First-principles data

CsAu3S2 [P-3m1]; rMS-RPBEl; formation energy -0.49 eV/atom
Cu2Ag3 [Immm]; SevenNet-l3i5 (machine-learned potential); shear modulus (Hill average) 27.34 GPa; Young's modulus (Hill average) 75.71 GPa; Poisson's ratio (Hill average) 0.385; longitudinal speed of sound in a polycrystal 3.903 km/s; transverse speed of sound in a polycrystal 1.689 km/s; elastic Debye temperature 227.3 K
N₂O₃Y₄ [C2/m]; r2SCAN (remark: without LO-TO splitting); highest zone-center phonon 688 cm-1
C₆NbTi₅ [P-3m1]; PET-OMat-S (machine-learned potential); formation energy -0.82 eV/atom
Al₂Cu₄ZnZr [P4/mmm]; PBEsol; bulk modulus 133 GPa
AlO₄W [Cmmm]; HSE06; calculated band gap 0.00 eV
F₂Ra₂Se [I4/mmm]; r2SCAN; highest zone-centre vibration of the computed cell 280.4 cm⁻¹
CdSnTe₄Zn₂ [C2/m], +1% biaxial strain in the (010) plane; r2SCAN; density of states within about 0.2 eV of the Fermi level 0.143 states/eV per atom; energy relative to the unstrained cell 1.500 meV/atom; mean in-plane stress, positive in tension 0.895 GPa
BiHfRh [F-43m]; N12; bulk modulus 136 GPa
Ba2SrS3 [Immm]; HSE06; lowest optical phonon at the zone centre (negative if imaginary) 77.05 cm⁻¹
Al₄AsSb₃ [P3m1], +3% uniaxial strain along [0001]; PBEsol; energy relative to the unstrained cell 7.904 meV/atom; uniaxial stress, positive in tension 3.075 GPa
BaF₄Ge [P4/mmm]; PBEsol (remark: doubtful: the cell is unstable against strain in DFT); Young's modulus (Hill average) 44.80 GPa; Poisson's ratio (Hill average) 0.401
Al₄Ir₅Zn [P4/mmm]; LAK; density of states within about 0.2 eV of the Fermi level 0.112 states/eV per atom
MoS₃SeW [Cm]; r2SCAN+D3(BJ); volume 18.6 Å³/atom
AlGa₂Ni₃ [P4/mmm]; r2SCAN; volume 11.9 Å³/atom
Al₆CoRu₅ [P4/mmm]; r2SCAN; density of states within about 0.4 eV of the Fermi level 0.680 states/eV per atom
AgHgI₅Zn [P1]; r2SCAN; calculated band gap 2.12 eV
Ge3Si4 [R3m]; r2SCAN; lattice constant a 3.914 Å; lattice constant c 67.05 Å; density 3.698 g/cm³; mean distance to the nearest neighbour 2.380 Å
Sn2GeSi [P-6m2]; SevenNet-l3i5 (machine-learned potential); shear modulus (Hill average) 19.15 GPa; Young's modulus (Hill average) 51.24 GPa; elastic constant C11 78.73 GPa; elastic constant C12 37.03 GPa; elastic constant C13 38.78 GPa; elastic constant C33 88.92 GPa
STeZn₂ [P3m1]; Stillinger-Weber (force field) (remark: without LO-TO splitting); highest zone-center phonon 439 cm-1
gurimite (Ba₃O₈V₂), -1.5% uniaxial strain along [1-100]; PET-OMAD-S (machine-learned potential); volume 15.5 Å³/atom [experimental value: unstrained Ba3O8V2 (R-3m): volume = 15.70 Å³/atom (diffraction)]
GaSbTe₃ [P2₁/m]; MACE-MPA-0 (machine-learned potential); lowest optical phonon at the zone centre (negative if imaginary) 25.72 cm⁻¹
Ga₃InP₂Sb₂ [P-4m2], -3% biaxial strain in the (001) plane; HSE06 (remark: without LO-TO splitting); highest zone-center phonon 350 cm-1
anti-Ruddlesden-Popper Ca₄OSb₂; HSE06; density 3.890 g/cm³; mean distance to the nearest neighbour 2.687 Å; lattice constant a 4.686 Å; lattice constant c 16.32 Å; mean distance from the Ca site to its first shell of neighbours 3.042 Å [experimental value: a = 4.677, c = 16.342 Å (diffraction)]